Simulation summary

Zn3STe2 (space group #22) / PBE (remark: doubtful) / average electronic part of the relative permittivity 8.245 / long-wavelength index of refraction (isotropic average) 2.871
ScInN2 (space group P3m1) / r2SCAN / average electronic part of the relative permittivity 6.294
Sc4AlInN6 (space group #5) / PBE / average electronic part of the relative permittivity 9.047
GeSi2N4 (space group #160) / LDA / average electronic part of the relative permittivity 5.638 / long-wavelength index of refraction (isotropic average) 2.374 / birefringence Δn (n_e − n_o) 0.033
rock-salt CsCl (space group Fm-3m) / PBE / average electronic part of the relative permittivity 2.368 / long-wavelength index of refraction (isotropic average) 1.539 / birefringence Δn (n_e − n_o) 0.000 [expt.: refractive index = 1.534 (rock-salt, at 589 nm, high-temperature phase); CsCl (Pm-3m): electronic permittivity = 2.6]
ordered CdS0.5Se0.5 (space group #8) / PBE (remark: doubtful) / average electronic part of the relative permittivity 7.021 / long-wavelength index of refraction (isotropic average) 2.650 [expt.: CdS0.5Se0.5 (alloy, P63mc): refractive index = 2.35 (film, transmission)]
BaSrHf2O6 (space group I-42m) / PBEsol / average electronic part of the relative permittivity 4.591 / long-wavelength index of refraction (isotropic average) 2.143 / birefringence Δn (n_e − n_o) 0.021
chalcopyrite CuAlS2 (space group I-42d) / PBE / average electronic part of the relative permittivity 6.588 / long-wavelength index of refraction (isotropic average) 2.567 [expt.: refractive index = 2.4 (chalcopyrite)]
BeZnCdTe3 (space group #9) / r2SCAN / average electronic part of the relative permittivity 7.483 / long-wavelength index of refraction (isotropic average) 2.736
Ge3Si3N8 (space group C2) / PBEsol / average electronic part of the relative permittivity 5.236
Cu3NbSe2S2 (space group #35) / r2SCAN+D3(BJ)-ATM / average electronic part of the relative permittivity 6.729 / long-wavelength index of refraction (isotropic average) 2.594
β-cristobalite silica (space group #122) / PBEsol / average electronic part of the relative permittivity 2.220 / long-wavelength index of refraction (isotropic average) 1.490 / birefringence Δn (n_e − n_o) 0.003 [expt.: SiO2 (phase not stated): electronic permittivity = 2.3 (square of refractive index); SiO2 (quartz (amethyst), P3121): size of the birefringence = 0.009 (single crystal); SiO2 (quartz): refractive index = 1.544 (at 589 nm, single tabulated index)]
Li2CdGeS4 (space group #31) / PBEsol / average electronic part of the relative permittivity 5.078 / long-wavelength index of refraction (isotropic average) 2.253
ordered Cd0.8Zn0.2Se (space group #119) / PBEsol (remark: doubtful) / average electronic part of the relative permittivity 8.690 / long-wavelength index of refraction (isotropic average) 2.948
La2AlGaO6 (space group R-3) / PBE / average electronic part of the relative permittivity 4.735
HfTiSi2C4 (space group #156) / PBE (remark: doubtful) / average electronic part of the relative permittivity 12.38 / long-wavelength index of refraction (isotropic average) 3.519
ST12 germanium / PBEsol (remark: doubtful) / average electronic part of the relative permittivity 34.87 / long-wavelength index of refraction (isotropic average) 5.905 [expt.: Ge (cubic, Fd-3m): electronic permittivity = 16; Ge (phase not stated): refractive index = 3.9886 (at 2554 nm, 94 K)]
La4SO3Te2 (space group #21) / PBEsol / average electronic part of the relative permittivity 7.670 / long-wavelength index of refraction (isotropic average) 2.769
SnGe3O8 (space group P2) / PBEsol / average electronic part of the relative permittivity 4.670 / long-wavelength index of refraction (isotropic average) 2.161
MgZnIn4O8 (space group #216) / LDA / average electronic part of the relative permittivity 4.347 / long-wavelength index of refraction (isotropic average) 2.085 / birefringence Δn (n_e − n_o) 0.000
InGa2Al3N6 (space group P31m) / r2SCAN / average electronic part of the relative permittivity 4.995 / long-wavelength index of refraction (isotropic average) 2.235 / birefringence Δn (n_e − n_o) 0.042
Ge2ZrTiO8 (space group #82) / PBEsol / average electronic part of the relative permittivity 5.781 / long-wavelength index of refraction (isotropic average) 2.404 / birefringence Δn (n_e − n_o) -0.094
ordered Mg3As1.5P0.5 (space group #166) / PBEsol (remark: doubtful) / average electronic part of the relative permittivity 9.615 / long-wavelength index of refraction (isotropic average) 3.101
B6P4SbAs (space group #21) / PBEsol (remark: doubtful) / average electronic part of the relative permittivity 10.01 / long-wavelength index of refraction (isotropic average) 3.163